Calculated properties

Hg2Te3Zn [P3m1, no. 156] by DFT-LDA → cell volume per atom 31 Å3/atom
Pb2STe2Zn [P-3m1, no. 164] by DFT (PBEsol) → DOS near EF (about ±0.2 eV) 0.032 states/eV per atom, Hill shear modulus 17.89 GPa, E_VRH 48.44 GPa, single-crystal elastic constant C11 75.85 GPa, single-crystal elastic constant C12 45.78 GPa, single-crystal elastic constant C13 43.67 GPa
CaZn3O4 [P-43m] by DFT (PBEsol) → density 4.826 g/cc, average nearest-neighbour interatomic distance 2.012 Å, a-axis lattice constant 4.692 Å, mean Ca-site bond distance (CN = 4) 2.178 Å
rhombohedral copper scandium oxide by PET-OMat-S (machine-learned potential) → Hill shear modulus 46.07 GPa, E_VRH 124.3 GPa, single-crystal elastic constant C11 203.7 GPa, single-crystal elastic constant C12 67.62 GPa, single-crystal elastic constant C13 94.19 GPa, single-crystal elastic constant C33 370.4 GPa
2H-aluminum nitride, (0001)-plane biaxial strain: +1% by PBEsol on HSE06 bands+SOC → directionally averaged electron mobility at 300 K 767.8 cm²/Vs, average electron mobility in the strained plane at 300 K 908.0 cm²/Vs, 300 K electron mobility, perpendicular to the plane of strain 487.3 cm²/Vs, hole mobility μh at 300 K (averaged over directions) 77.42 cm²/Vs, average μh in the strain plane at 300 K 33.43 cm²/Vs, hole mobility perpendicular to the strained plane at 300 K 165.4 cm²/Vs [measured: unstrained AlN (P63mc): electron mobility 426 cm²/(V s); unstrained AlN (wurtzite, P63mc): hole mobility 14 cm²/(V s) (highest value)]
body-centered cubic lithium metal, (111)-plane biaxial strain: -0.75% by DFT (PBEsol) → DOS near EF (about ±0.2 eV) 0.480 states/eV per atom, ⟨vF⟩ 8.363 10⁵ m/s, direction-averaged ωp 6.742 eV, unscreened plasma energy in the basal plane 6.756 eV, ωp ∥ c 6.712 eV, (ρλ)_avg over directions 9.353 10⁻¹⁶ Ω m² [measured: unstrained Li (Im-3m): plasma energy 6.4 eV (Drude fit to optical data), plasma energy 6.4 eV (by fitting optical data)]
CoAl5 [P2/m] by DFT (PBEsol) → ρ(300 K) 12 μΩ-cm
CuLi2Pb [F-43m, no. 216] by PET-OMat-S (machine-learned potential) (remark: without LO-TO splitting) → top zone-centre optical mode 338 cm⁻¹